Benchmark for C6H3KN8O9 (P-1)

Volume. Calculations give 11.01 Å³/atom with r²SCAN+rVV10. Experiment gives 11.84 Å³/atom (293 K, diffraction).